Simulation summary

Hf₂TiVO₈ [Cmm2] by DFT (PBEsol) → lattice parameter a 6.617 Å, b 6.635 Å, lattice constant c 6.108 Å, calculated density 7.229 g/cm³, mean nearest-neighbor separation 1.954 Å
InAlPSb [R3m], at a pressure of 3 GPa by DFT (PBEsol) → lattice parameter a 4.197 Å, lattice constant c 20.44 Å, calculated density 4.707 g/cm³, mean nearest-neighbor separation 2.451 Å, average distance from the Al site to its first coordination shell 2.331 Å
LuInO3 [C2/m] by DFT (PBE) → lattice parameter a 12.14 Å, b 3.328 Å, lattice constant c 7.082 Å, calculated density 8.162 g/cm³, mean nearest-neighbor separation 2.125 Å, conventional unit cell angle β 106.2 deg [lab value: LuInO3 (P63cm): density 8.3 g/cm³]
CaZn2Sb2 [P-3m1], -1.5% biaxial strain in the (0001) plane by DFT-LDA → lattice parameter a 4.304 Å, lattice constant c 7.328 Å, calculated density 5.853 g/cm³, mean nearest-neighbor separation 2.723 Å, minimum first-shell distance around Zn 2.627 Å, maximum first-shell Zn–neighbour separation r_max 2.735 Å [lab value: unstrained CaZn2Sb2 (P-3m1): a = 4.441 Å]